First-principles data

Q: What does HSE06 give for Co2FeGa (P4/mmm)?
A: The theoretical band gap is 0.00 eV.
When Co2FeGa (Fm-3m) is measured, the band gap is 0 eV (metallic, no gap).

Task: estimate the HSE06 result for Sr2MnPbTe4 (strontium manganese lead telluride) (P2/m, monoclinic).
Answer: theoretical band gap 2.12 eV

Task: estimate the HSE06 result for In2GaAlSb4 (indium gallium aluminum antimonide) (Pmm2, orthorhombic).
Answer: theoretical band gap 0.75 eV

Task: estimate the HSE06 result for chalcopyrite AgAlSe2.
Answer: theoretical band gap 2.30 eV
In experiments on it, the band gap is 2.55 eV (chalcopyrite).

Task: estimate the evGW0@r2SCAN result for Rb2InBiBrCl5 (P1, triclinic).
Answer: theoretical band gap 4.05 eV

Q: What does r2SCANh give for ordered Cd0.25Hg0.75Te (I-42m, tetragonal) (P = 2 GPa)?
A: The theoretical band gap is 0.44 eV.

Task: estimate the PBEsol+DMFT result for the W-Ni-Al compound WNi4Al3 (I4/mmm, tetragonal).
Answer: theoretical band gap 0.00 eV

Q: What does HSE06 give for Ca4Zn4S5Se3 (P3m1, trigonal)?
A: The theoretical band gap is 2.34 eV.